Calculated properties

When ZrMg₂SiO₆ (space group R3) is calculated with r2SCAN+rVV10, the calculated band gap E_g is 5.30 eV.
We ran rev-vdW-DF2 on TiMoSTe3 (space group P3m1) (-0.75% uniaxial strain along [0001]) and found that its calculated band gap E_g is 0.00 eV.
When HfTi3O8 (space group Pmmm) is calculated with GGA-PBEsol, the calculated band gap E_g is 1.29 eV.
As measured, TiO2 (I41/amd) has a band gap of 3.4 eV. We ran PBEsol+U on TiO₂ (titanium dioxide) (space group Pnma) and found that its calculated band gap E_g is 3.36 eV.
When GaAlB2N4 (space group Cm) (-3% biaxial strain in the (100) plane) is calculated with HSE06@PBE, the calculated band gap E_g is 5.39 eV.
Experimentally, unstrained GaCuSSe (I-42d) has an optical gap of 1.92 eV (absorption). We ran PBE+D3 on GaCuSSe (space group Pmm2) (-1% biaxial strain parallel to (001)) and found that its calculated band gap E_g is 0.00 eV.
We ran AM05 on brannerite cadmium metavanadate (+1% biaxial strain parallel to (010)) and found that its calculated band gap E_g is 2.24 eV.
In experiments on SiC (hexagonal, P63mc), the band gap is 3.0 eV (293 K). When 14H-silicon carbide is calculated with r2SCAN+D3(BJ), the calculated band gap E_g is 2.18 eV.